Computed values

B1 zirconium(III) nitride by RPBE -> incompressibility 238 GPa; vs measured: bulk modulus = 248 GPa
cubic BaZrO3 (Pm-3m) by revPBE+D3 -> incompressibility 152 GPa
rock-salt hafnium(III) nitride by LAK -> incompressibility 279 GPa; vs measured: bulk modulus = 260 GPa
yttrium gallium garnet (YGG) by PBE+D3 -> incompressibility 161 GPa; vs measured: bulk modulus = 175 GPa (garnet, single crystal, from measured elastic constants, Brillouin scattering)
Mn3Sn (P6_3/mmc) by PBEsol, Reuss's bound at 300 K, on the crystal relaxed again in that -> incompressibility 125 GPa; vs measured: bulk modulus = 64.5 GPa (hexagonal kagome, antiferromagnetic, single crystal, 300 K, resonant ultrasound spectroscopy)
terbium(III) nitride (Fm-3m) by optB86b-vdW -> incompressibility 169 GPa; vs measured: bulk modulus = 176 GPa (high-pressure X-ray powder diffraction to 43 GPa)
rock-salt SrSe (Fm-3m) by vdW-DF3-opt2 -> incompressibility 45 GPa; vs measured: bulk modulus = 45 GPa (powder, high-pressure X-ray diffraction)
eta′-Cu6Sn5 by DFT (PBEsol) -> incompressibility 97 GPa; vs measured: bulk modulus = 84.4 GPa (ultrasonic pulse-echo)
1T-vanadium(IV) selenide (P-3m1) by PBE0 -> incompressibility 15 GPa; vs measured: bulk modulus = 46.5 GPa (1T trigonal, 300 K, high-pressure powder x-ray diffraction)
caesium tetrachlorocuprate (Pnma) by PBE+D3 -> incompressibility 13 GPa; vs measured: bulk modulus = 15 GPa
B1 strontium monotelluride by r²SCAN+rVV10 -> incompressibility 37 GPa; vs measured: bulk modulus = 40 GPa (powder, high-pressure X-ray diffraction)
TbVO4 (I41/amd) by HSE06+D3 -> incompressibility 149 GPa; vs measured: bulk modulus = 122 GPa (zircon, powder, 300 K, high-pressure synchrotron XRD)